rock-salt TiC in Fm-3m | GFN1-xTB (tight binding) | bulk modulus B0: 273 GPa [experiment: bulk modulus = 242 GPa (rock-salt)]
F₆KRbRh in F4̄3m, uniaxial strain ∥ [001]: +1.5% | SevenNet-l3i5 (machine-learned potential) | total energy per atom referenced to zero strain: 0.218 meV atom⁻¹ | tension-positive uniaxial stress: 0.259 GPa
hexagonal CdTe in P6₃mc | PW91 | softest optical mode frequency at q = 0 (negative if unstable): 27.90 cm-1
theta-Ni2Si in P63/mmc | LDA (VWN) | density of electronic states g(E) within roughly 0.2 eV on either side of the Fermi level: 0.554 states/eV per atom
NiFe in R-3m, +0.5% biaxial strain in the (0001) plane | GGA-PBE | mean atomic volume: 11.4 Å³ per atom [experiment: unstrained NiFe (P4/mmm): volume = 11.49 Å³/atom (diffraction)]
As₂EuPdPt in P4/nmm | GGA-PBE (remark: doubtful) | density of electronic states g(E) within roughly 0.2 eV on either side of the Fermi level: 0.969 states/eV per atom | degree of spin polarisation around EF: 53.61 %
PbSn3S8 in Cmmm | r²SCAN | density of electronic states g(E) within roughly 0.4 eV on either side of the Fermi level: 0.187 states/eV per atom
CdHgSTe in P3m1, uniaxial strain ∥ [0001]: -0.5% | GGA-PBE | computed band gap Eg: 0.00 eV
P4Te3 in R-3m | LDA | mean atomic volume: 21.2 Å³ per atom
MnSb₂Si in P3m1, under biaxial strain of +3% in the (0001) plane, other dimensions fixed | r²SCAN | computed band gap Eg: 0.00 eV
N₂VW in P6₃/mmc | PW91 | density of electronic states g(E) within roughly 0.2 eV on either side of the Fermi level: 0.272 states/eV per atom
Cu₃Ni₃Sn₂ in Pm, uniaxial strain ∥ [001]: -3% | revTPSS | computed band gap Eg: 0.00 eV
delta-NW in P6̄m2, under biaxial strain of +2% in the (0001) plane, other dimensions fixed | PET-MAD-S 1.6 (machine-learned potential) | softest optical mode frequency at q = 0 (negative if unstable): 347.7 cm-1
CoCu in P6̄m2 | LAK (remark: doubtful: it includes the strain energy of another functional's geometry) | formation energy per atom: 0.13 eV per atom
Hg₂Mg₂SSeTe₂ in P4mm | rev-vdW-DF2 | ρ: 6.895 g/cm3 | avg. NN distance rNN: 2.747 Å | lattice parameter a: 4.116 Å | c lattice constant: 11.60 Å | mean first-shell distance at the Hg site: 2.868 Å
InN₂Y in P4/mmm, -1% (001) biaxial strain | PET-OMat-S (machine-learned potential) | total energy per atom referenced to zero strain: 2.630 meV atom⁻¹ | mean in-plane stress σ∥ (positive = tensile): -3.088 GPa